DFT results

BTeF in #156 by SOGGA -> average ε_∞ 6.292, n_avg (long-wavelength limit, mean over directions) 2.508, birefringence (n_e − n_o) -1.126
BaO₄IBr in #41 by SOGGA -> average ε_∞ 3.838, n_avg (long-wavelength limit, mean over directions) 1.959
Ga3B4P7 in I-4m2 by HLE16 (remark: doubtful) -> average ε_∞ 8.860, n_avg (long-wavelength limit, mean over directions) 2.977
LiGaSTe in #9 by r2SCAN+D3(BJ)-ATM -> average ε_∞ 5.806, n_avg (long-wavelength limit, mean over directions) 2.410
MgZn₂SSe₂ in #44 by PBEsol -> average ε_∞ 6.070, n_avg (long-wavelength limit, mean over directions) 2.464
Y3CuO6 in P2/m by PBEsol (remark: doubtful) -> average ε_∞ 5.970, n_avg (long-wavelength limit, mean over directions) 2.443
SbInF₆ in #148 by EV93 -> average ε_∞ 2.687, n_avg (long-wavelength limit, mean over directions) 1.639, birefringence (n_e − n_o) 0.036
ScGa₅N₆ in #8 by r2SCAN+D3(BJ)-ATM -> average ε_∞ 5.735, n_avg (long-wavelength limit, mean over directions) 2.395
BaSr5SSe3Te2 in Cm by r2SCAN -> average ε_∞ 4.896, n_avg (long-wavelength limit, mean over directions) 2.213
BaZrAsPO₈ in #8, (001)-plane biaxial strain: -0.8% by EV93 -> average ε_∞ 3.080, n_avg (long-wavelength limit, mean over directions) 1.755
HgGa₂S₂Se₂ in #5, under +1.5% shear between [100] and [010] by PBEsol (remark: doubtful) -> average ε_∞ 7.936, n_avg (long-wavelength limit, mean over directions) 2.817
KBe₂BO₃F₂ in #155, (10-10)-plane biaxial strain: -2.25% by LDA -> average ε_∞ 2.278, n_avg (long-wavelength limit, mean over directions) 1.509 [measured: unstrained KBe2BO3F2 (R32): refractive index 1.477 (single crystal, at 656.3 nm, in the basal plane)]
LaGaCO in R-3m by PBEsol (remark: doubtful) -> average ε_∞ 10.02, n_avg (long-wavelength limit, mean over directions) 3.165
CsH₂As in #38 by PBEsol -> average ε_∞ 4.577, n_avg (long-wavelength limit, mean over directions) 2.139
CsRbCaClI₃ in #44 by PBEsol -> average ε_∞ 3.137, n_avg (long-wavelength limit, mean over directions) 1.771
KZrAsO₅ in #15 by r2SCAN+D3(BJ)-ATM -> average ε_∞ 3.376, n_avg (long-wavelength limit, mean over directions) 1.837
Ba₄BiSb₃O₁₀ in #1 by PBEsol -> average ε_∞ 5.222, n_avg (long-wavelength limit, mean over directions) 2.285
Cs₂Rb₂AuI₂Cl in #10 by r2SCAN+D4 -> average ε_∞ 2.811, n_avg (long-wavelength limit, mean over directions) 1.677
Ca₄ZnCdAs₄ in #8 by PBEsol (remark: doubtful) -> average ε_∞ 11.03, n_avg (long-wavelength limit, mean over directions) 3.321
Ba₄N₂HBr in #166, (0001)-plane biaxial strain: -0.75% by PBEsol (remark: doubtful) -> average ε_∞ 6.297, n_avg (long-wavelength limit, mean over directions) 2.509
Na2HgCl2Br2 in C2 by PBEsol -> average ε_∞ 3.427, n_avg (long-wavelength limit, mean over directions) 1.851
CaPbS₂ in #166 by PBEsol -> average ε_∞ 7.719, n_avg (long-wavelength limit, mean over directions) 2.778, birefringence (n_e − n_o) -0.065
magnesium metasilicate in #72 by r2SCAN -> average ε_∞ 2.292, n_avg (long-wavelength limit, mean over directions) 1.514 [measured: MgSiO3 (Pbca): electronic permittivity 2.69 (along b, 60 K, polarised infrared reflectance); MgSiO3 (phase not stated): refractive index 1.65 (at 589 nm)]
Li₂AgAuTiS₄ in #23 by PBEsol -> average ε_∞ 6.422, n_avg (long-wavelength limit, mean over directions) 2.534
TiGe₃O₈ in #115 by r2SCAN -> average ε_∞ 2.385, n_avg (long-wavelength limit, mean over directions) 1.544, birefringence (n_e − n_o) 0.002
Ba₂SrAs₂ in #164 by PBEsol (remark: doubtful) -> average ε_∞ 10.13, n_avg (long-wavelength limit, mean over directions) 3.183
RbNaAuBi in #40 by r2SCAN (remark: doubtful) -> average ε_∞ 9.513, n_avg (long-wavelength limit, mean over directions) 3.084
Sr₂Ca₂SbBiO in #107, [001] axis strained uniaxially by -1% by r2SCAN (remark: doubtful) -> average ε_∞ 7.804, n_avg (long-wavelength limit, mean over directions) 2.793
Ca₃NbVO₈ in #8 by r2SCAN+D3(BJ) -> average ε_∞ 3.573, n_avg (long-wavelength limit, mean over directions) 1.890
Mg₂SnGeN₄ in #31, [100] axis strained uniaxially by -1% by r2SCAN+D3(BJ)-ATM -> average ε_∞ 5.092, n_avg (long-wavelength limit, mean over directions) 2.256
BaHOI in #186 by PBEsol+D3(BJ) -> average ε_∞ 3.424, n_avg (long-wavelength limit, mean over directions) 1.850, birefringence (n_e − n_o) 0.021
AcAgOS in #129 by PBEsol (remark: doubtful) -> average ε_∞ 6.918, n_avg (long-wavelength limit, mean over directions) 2.630